Computed values

Compound, Symmetry, Method, Remark, Result, experiment
Ni2CoTa, "Ama2, no. 40", r2SCAN meta-GGA, -, largest site-resolved magnetic moment 0.98 Bohr magnetons; magnetization 0.00 T; magnitude of the spin polarisation P at the Fermi energy 0.0 %; magnetic energy difference ΔE = E_other − EFM (lowest-energy other order) -31 meV per magnetic atom, -
NpAuPb, F-43m, DFT (PBE), -, largest site-resolved magnetic moment 3.77 Bohr magnetons; magnetization 0.00 T; magnitude of the spin polarisation P at the Fermi energy 0.0 %; magnetic energy difference ΔE = E_other − EFM (lowest-energy other order) -26 meV per magnetic atom, -
MnCl2, "P-3m1, no. 164", r2SCAN+U, the magnetic order is undecided, largest site-resolved magnetic moment 4.52 Bohr magnetons; magnetization 0.80 T; magnetic energy difference ΔE = E_other − EFM (lowest-energy other order) 0.0 meV per magnetic atom, -
CaRhF6, R-3, r2SCAN meta-GGA, the magnetic order is undecided, largest site-resolved magnetic moment 0.59 Bohr magnetons; magnetization 0.10 T; magnetic energy difference ΔE = E_other − EFM (lowest-energy other order) 0.0 meV per magnetic atom, -
BiUO, P4/nmm, r2SCAN meta-GGA, -, largest site-resolved magnetic moment 2.00 Bohr magnetons; magnetization 0.00 T; magnitude of the spin polarisation P at the Fermi energy 0.0 %; magnetic energy difference ΔE = E_other − EFM (lowest-energy other order) -30 meV per magnetic atom, -
Sr2MnNbO6, I4/m, r2SCAN meta-GGA, -, largest site-resolved magnetic moment 3.21 Bohr magnetons; magnetization 0.00 T; magnetic energy difference ΔE = E_other − EFM (lowest-energy other order) -11 meV per magnetic atom, -
MnNi2NaO6, "C2, no. 5", r2SCAN+U, -, largest site-resolved magnetic moment 2.60 Bohr magnetons; magnetization 0.00 T; magnetic energy difference ΔE = E_other − EFM (lowest-energy other order) -14.1 meV per magnetic atom, -
Be2Ru2Sm, "I4/mmm, no. 139", r2SCAN meta-GGA, 4f moments left out; the magnetic order is undecided, largest site-resolved magnetic moment 0.20 Bohr magnetons; magnetization 0.06 T; magnitude of the spin polarisation P at the Fermi energy 30 %; magnetic energy difference ΔE = E_other − EFM (lowest-energy other order) 1 meV per magnetic atom, -
Ni2CeBaN2, "Pmn21, no. 31", r2SCAN meta-GGA, -, largest site-resolved magnetic moment 0.55 Bohr magnetons; magnetization 0.06 T; magnitude of the spin polarisation P at the Fermi energy 72 %; magnetic energy difference ΔE = E_other − EFM (lowest-energy other order) 2 meV per magnetic atom, -
USiAs, "P21/m, no. 11", r2SCAN meta-GGA, -, largest site-resolved magnetic moment 1.85 Bohr magnetons; magnetization 0.00 T; magnitude of the spin polarisation P at the Fermi energy 0.0 %; magnetic energy difference ΔE = E_other − EFM (lowest-energy other order) -35 meV per magnetic atom, -
Ni2CsSe2, "I4/mmm, no. 139", DFT (PBE), -, largest site-resolved magnetic moment 0.57 Bohr magnetons; magnetization 0.00 T; magnitude of the spin polarisation P at the Fermi energy 0.0 %; magnetic energy difference ΔE = E_other − EFM (lowest-energy other order) -6 meV per magnetic atom, -
CeGd2O4Cl, I-4m2, r2SCAN meta-GGA, the magnetic order is undecided, largest site-resolved magnetic moment 6.80 Bohr magnetons; magnetization 0.00 T; magnitude of the spin polarisation P at the Fermi energy 0.0 %; magnetic energy difference ΔE = E_other − EFM (lowest-energy other order) -11.5 meV per magnetic atom, -
V2CrB6, P6/mmm, r2SCAN meta-GGA, the magnetic order is undecided, largest site-resolved magnetic moment 1.80 Bohr magnetons; magnetization 0.25 T; magnitude of the spin polarisation P at the Fermi energy 11 %; magnetic energy difference ΔE = E_other − EFM (lowest-energy other order) 3 meV per magnetic atom, -
CeB2C2, P4/mbm, r2SCAN+rVV10, -, largest site-resolved magnetic moment 0.79 Bohr magnetons; magnetization 0.20 T; magnitude of the spin polarisation P at the Fermi energy 60 %; magnetic energy difference ΔE = E_other − EFM (lowest-energy other order) -7 meV per magnetic atom, "ordered moment = 1.5 μB (for Ce, 4.7 K, neutron powder diffraction)"
AgCeSi, "P-62m, no. 189", r2SCAN meta-GGA, -, largest site-resolved magnetic moment 0.93 Bohr magnetons; magnetization 0.00 T; magnitude of the spin polarisation P at the Fermi energy 0.0 %; magnetic energy difference ΔE = E_other − EFM (lowest-energy other order) -24 meV per magnetic atom, -
Rh2Mg2U, "I4/mmm, no. 139", r2SCAN meta-GGA, -, largest site-resolved magnetic moment 1.90 Bohr magnetons; magnetization 0.27 T; magnitude of the spin polarisation P at the Fermi energy 13 %; magnetic energy difference ΔE = E_other − EFM (lowest-energy other order) 27 meV per magnetic atom, -
Eu2PBr, "R-3m, no. 166", r2SCAN+rVV10, -, largest site-resolved magnetic moment 6.80 Bohr magnetons; magnetization 1.44 T; magnitude of the spin polarisation P at the Fermi energy 96 %; magnetic energy difference ΔE = E_other − EFM (lowest-energy other order) 5 meV per magnetic atom, -
FeAsO4, "I-4, no. 82", r2SCAN+U, -, largest site-resolved magnetic moment 3.84 Bohr magnetons; magnetization 0.00 T; magnetic energy difference ΔE = E_other − EFM (lowest-energy other order) -11 meV per magnetic atom, "FeAsO4 (P21/c): ordered moment = 4.01 μB (for Fe, 4.2 K, time-of-flight neutron powder diffraction)"
Ni8AcYCa2, "R3m, no. 160", r2SCAN meta-GGA, -, largest site-resolved magnetic moment 0.13 Bohr magnetons; magnetization 0.04 T; magnitude of the spin polarisation P at the Fermi energy 24 %, -
CoGeAs, "Pmn21, no. 31", r2SCAN meta-GGA, the magnetic order is undecided, largest site-resolved magnetic moment 0.34 Bohr magnetons; magnetization 0.06 T; magnitude of the spin polarisation P at the Fermi energy 18 %; magnetic energy difference ΔE = E_other − EFM (lowest-energy other order) 1 meV per magnetic atom, -
Al2NiFe, "Fm-3m, no. 225", r2SCAN meta-GGA, -, largest site-resolved magnetic moment 1.50 Bohr magnetons; magnetization 0.00 T; magnitude of the spin polarisation P at the Fermi energy 0.0 %; magnetic energy difference ΔE = E_other − EFM (lowest-energy other order) -107 meV per magnetic atom, -
GaCoPu, "C2/m, no. 12", r2SCAN meta-GGA, -, largest site-resolved magnetic moment 4.50 Bohr magnetons; magnetization 0.94 T; magnitude of the spin polarisation P at the Fermi energy 73 %; magnetic energy difference ΔE = E_other − EFM (lowest-energy other order) 8 meV per magnetic atom, -
AlCdFe3B3, "Cmcm, no. 63", r2SCAN meta-GGA, -, largest site-resolved magnetic moment 1.56 Bohr magnetons; magnetization 0.61 T; magnitude of the spin polarisation P at the Fermi energy 46 %; magnetic energy difference ΔE = E_other − EFM (lowest-energy other order) 5 meV per magnetic atom, -
Pt3U, "I4/mmm, no. 139", r2SCAN meta-GGA, -, largest site-resolved magnetic moment 1.72 Bohr magnetons; magnetization 0.29 T; magnitude of the spin polarisation P at the Fermi energy 65 %; magnetic energy difference ΔE = E_other − EFM (lowest-energy other order) 5 meV per magnetic atom, "Pt3U (phase not stated): ordered moment = 0.02 μB (for U, low temperature ordered moment)"